CFe2RuZn (P4/mmm) (pressurized to 5 GPa) was studied in TM, where its theoretical band gap Eg equals 0.00 eV. Measurements on RuSb (Pnma) find a band gap of 0 eV (a metal, no gap). RuSb (Pnma) was studied in HSE06, where its theoretical band gap Eg equals 0.00 eV. A 2D slab of PbSe2Sn was studied in HSE06@PBE, where its theoretical band gap Eg equals 1.99 eV. Au2Se2Sr (C2/c) was studied in r2SCAN, where its theoretical band gap Eg equals 0.74 eV. Nb2MoPt (P4/mmm) was studied in rVV10, where its theoretical band gap Eg equals 0.00 eV. GeKP (R3m) was studied in PBEsol, where its theoretical band gap Eg equals 0.73 eV. C3V2W2 (C2/m) (in the V2Cr2C3 lattice) was studied in r2SCAN, where its theoretical band gap Eg equals 0.00 eV. Within LDA, C14H24Pb2 (C2/m) is found to have a theoretical band gap Eg of 4.26 eV.